Simulation summary

Task: estimate the HSE06 result for a neutral gallium antisite on the yttrium site in YZn6Ga2 (P4/mmm) (36-atom cell, from the pure elements) (remark: doubtful: it includes the strain energy of another functional's geometry).
Answer: defect formation enthalpy ΔH_f 3.42 eV

Task: estimate the PBEsol result for a neutral copper antisite on the sulfur site in FeCu4S4 (I-42m) (36-atom cell).
Answer: mean radial displacement of the defect's first coordination shell (positive outward) 0.146 Å and max. displacement of host atoms 0.391 Å

Task: estimate the PBEsol+SOC result for Pu2SeS (P4/mmm).
Answer: DOS within ~0.4 eV of E_F 2.396 states/eV per atom, maximum local spin moment 4.800 Bohr magnetons, largest absolute orbital contribution to an atom's magnetic moment 2.220 Bohr magnetons and enthalpy of mixing ΔH_mix from the Fm-3m end members PuSe and PuS 32.76 meV atom⁻¹

Q: What does HSE06 give for Ga3Al4BN8 (Cm)?
A: The calculated largest gap near E_F is 4.279 eV and the calculated E_gap (HOMO-LUMO) is 4.279 eV.

Q: What does r2SCAN+SOC give for the (100) surface of ScW (P4/nmm) (11.2 Å film)?
A: The vacuum work function is 3.51 eV.

Q: What does HSE06 give for a gold atom occupying a nickel lattice site in Ta3Ni (Pm-3n) (1 in 8)?
A: The DOS within ~0.4 eV of E_F is 0.823 states/eV per atom.

Task: estimate the optB86b-vdW result for an iodine atom occupying a tellurium lattice site in PtTe (R-3m) (1 in 26) (remark: doubtful: it includes the strain energy of another functional's geometry).
Answer: substitutional energy 0.13 eV

Q: What does r2SCAN+rVV10 give for CoC4N2H8O4 (C2/m)?
A: The formation enthalpy is -0.63 eV per atom.

Task: estimate the SCAN result for a neutral vanadium vacancy defect (site 1 of 3) in TiV3In2C2 (P3m1) (32-atom cell, from the pure elements) (remark: doubtful: it includes the strain energy of another functional's geometry).
Answer: defect formation enthalpy ΔH_f 3.04 eV

Q: What does r2SCAN give for ZrRu2SiGe (I4mm)?
A: The formation enthalpy is -0.67 eV per atom.

Q: What does optB88-vdW give for the (1 0 0) facet of AuCuIn (I4mm) (8.5 Å film)?
A: The surface formation energy is 1.07 J m⁻².

Task: estimate the r2SCAN result for the (11-20) facet of RbGaPH (P3m1) (7.9 Å film).
Answer: electron affinity 1.85 eV

Q: What does r2SCAN give for a neutral Mg-on-Cd antisite in MgCdZn2O4 (Cmmm) (32-atom cell)?
A: The mean radial displacement of the defect's first coordination shell (positive outward) is -0.122 Å and the max. displacement of host atoms is 0.130 Å.

Q: What does r2SCAN give for the (0 1 0) facet of InAl2AsSb2 (Imm2) (12.9 Å film)?
A: The surface formation energy is 0.62 J m⁻².

Task: estimate the OFR2 result for a tungsten atom occupying a molybdenum lattice site (next to 2 Mo and 6 V) in V3Mo4 (R-3) (1 in 16) (remark: doubtful: it includes the strain energy of another functional's geometry).
Answer: substitutional energy 0.06 eV

Task: estimate the DSH result for a neutral hydrogen vacancy defect in carbon nitride imide (HC2N3) (48-atom cell) (remark: doubtful).
Answer: calculated largest gap near E_F 3.549 eV

Q: What does LDA give for RhPd4Zn5 (P4/mmm)?
A: The DOS within ~0.2 eV of E_F is 0.276 states/eV per atom.

Q: What does PBEsol give for the (11-20) facet of KBiSeTe (R3m) (4.4 Å film)?
A: The electron affinity is 2.74 eV.

Q: What does PBEsol give for the (0 0 1) facet of CaO2 (Immm) (13.7 Å film)?
A: The calculated minimum direct band gap is 2.055 eV.

Task: estimate the r2SCAN result for V2MnPd8 (C2/m).
Answer: net spin moment 0.75 μB per atom

Experiment gives ThSe (Fm-3m) a volume of 25.35 Å³/atom (diffraction).
Q: What does PET-MAD-S 1.6 (machine-learned potential) give for B2 ThSe?
A: The volume is 24.3 A^3/atom.

Task: estimate the r2SCAN result for a neutral oxygen vacancy defect (site 2 of 5) in Fe2B2O5 (P-1) (36-atom cell).
Answer: DOS within ~0.4 eV of E_F 0.125 states/eV per atom, spin polarization near E_F -99.39 %, total magnetization of the cell 32 Bohr magnetons and maximum local spin moment 3.745 Bohr magnetons

Q: What does PBEsol give for the (1 1 0) facet of Pd8In (I4/mmm) (17.6 Å film)?
A: The DOS within ~0.2 eV of E_F is 1.246 states/eV per atom.

Task: estimate the BEEF-vdW result for the (010) surface of Ba3LaO4 (C2/m) (3.8 Å film).
Answer: DOS within ~0.2 eV of E_F 0.417 states/eV per atom

Q: What does TM give for NbWS2Te2 (Cm)?
A: The DOS within ~0.4 eV of E_F is 0.525 states/eV per atom.

Task: estimate the HSE06 result for the (0 0 1) facet of ZrCd (P4/nmm) (8.9 Å film) (remark: doubtful: it includes the strain energy of another functional's geometry).
Answer: surface formation energy 2.40 J m⁻²

Task: estimate the r2SCAN result for the (0 1 0) facet of Ca3Ni2Ga3 (C2/m) (6.1 Å film).
Answer: average nearest-neighbor distance 2.572 Å, distance between the top and bottom atomic planes of the slab 4.097 Å and shortest nearest-neighbor distance 2.298 Å

Task: estimate the PBEsol result for a bromine atom occupying a germanium lattice site in half-Heusler TiPtGe (F-43m) (1 in 8).
Answer: substitutional energy 3.44 eV

Q: What does PBEsol give for a neutral strontium antisite on the barium site in Ba4SrSn3O12 (Im-3m) (40-atom cell)?
A: The DOS within ~0.4 eV of E_F is 0.752 states/eV per atom.

Q: What does PET-OMat-S (machine-learned potential) give for the (0 1 0) facet of CrIrNi (P21/m) (8.3 Å film)?
A: The surface formation energy is 2.44 J m⁻².

Task: estimate the r2SCAN result for a neutral Ag vacancy (3-fold site) in Ag5Hg4P8Cl5 (C2/m) (44-atom cell) (remark: doubtful).
Answer: total magnetization of the cell 0.000 Bohr magnetons and maximum local spin moment 0.000 Bohr magnetons

Task: estimate the PBEsol result for a platinum atom occupying a germanium lattice site in D03 Fe3Ge (1 in 8) (remark: doubtful).
Answer: total magnetization of the cell 44.1 Bohr magnetons